LDA gives GdRu2Ge2 (I4/mmm) a net magnetic moment of 1.41 μB/atom. As measured, it has a saturation moment per atom of 1.4 μB (in a saturating field, 2 K, vibrating-sample magnetometry).
r2SCAN gives Ni3TeO6 (R3, rhombohedral) a net magnetic moment of 0.20 μB/atom.
PBEsol gives CrReO4 (Immm, orthorhombic) a net magnetic moment of 0.01 μB/atom.
PBEsol gives Ni2FeMn (C2/m, monoclinic) (+1% uniaxial strain along [100]) (remark: not the ground state) a net magnetic moment of 1.38 μB/atom.
PBE predicts that Ag3Co (P-6m2, hexagonal) has a net magnetic moment of 0.45 μB/atom.
MS2 gives Ti2MoHfO8 (Cmm2, orthorhombic) a net magnetic moment of 0.17 μB/atom.
LDA predicts that VGaS2Se2 (Pm, monoclinic) has a net magnetic moment of 0.00 μB/atom.
PBE+U gives MnMg2Ca2O5 (R-3m, rhombohedral) a net magnetic moment of 0.00 μB/atom.
PBEsol predicts that NbFePb2O6 (Pmm2, orthorhombic) (spins alternating (010) planes) has a net magnetic moment of 0.00 μB/atom.
LDA+U predicts that FeSbO4 (F222, orthorhombic) has a net magnetic moment of 0.00 μB/atom.
LDA predicts that CoRu (Pm, monoclinic) (-0.75% biaxial strain in the (001) plane) has a net magnetic moment of 0.28 μB/atom.
PBE predicts that GaMn3N (Pm-3m, cubic) (+0.5% biaxial strain in the (001) plane) has a net magnetic moment of 0.59 μB/atom.
r2SCAN gives KMnCO3F (P-6m2) (remark: not the ground state) a net magnetic moment of 0.71 μB/atom.
SCAN predicts that CrI2 (P21) (+1.5% biaxial strain in the (010) plane) has a net magnetic moment of 0.00 μB/atom.
PBEsol predicts that BiFeI (Pmn21, orthorhombic) (-0.75% uniaxial strain along [001]) has a net magnetic moment of 0.54 μB/atom.
PBEsol gives NiCo5Ti4 (P4/mmm, tetragonal) (-0.5% biaxial strain in the (110) plane) (remark: doubtful) a net magnetic moment of 0.08 μB/atom.
PW91 predicts that NbFeBa2O6 (P4/mmm, tetragonal) (+2% biaxial strain in the (001) plane) has a net magnetic moment of 0.43 μB/atom.
r2SCAN predicts that NbTiO4 (I-4m2, tetragonal) (+1.6% biaxial strain in the (001) plane) has a net magnetic moment of 0.12 μB/atom.
PBE+rVV10L gives VCr3N4 (Pmmm) (remark: not the ground state; doubtful) a net magnetic moment of 0.85 μB/atom.
PBE predicts that MnS (P63/mmc) (+3.38% shear strain between [1-100] and [0001]) has a net magnetic moment of 0.00 μB/atom.
HSE06 gives spinel Cr2CdS4 (+0.5% biaxial strain in the (001) plane) a net magnetic moment of 0.86 μB/atom. Experiment gives Cr2CdS4 (spinel, Fd-3m) a saturation moment per atom of 0.793 μB (single crystal, 4.2 K, vapor transport grown).
PBE predicts that Mn3Mo2VC4 (Amm2, orthorhombic) has a net magnetic moment of 0.00 μB/atom.
r2SCAN+rVV10 gives Co5Fe4Mn (P2/m, monoclinic) a net magnetic moment of 2.20 μB/atom.
PW91 gives Sn2Au3Co3 (P-6m2, hexagonal) (+3% biaxial strain in the (0001) plane, other dimensions held) a net magnetic moment of 0.48 μB/atom.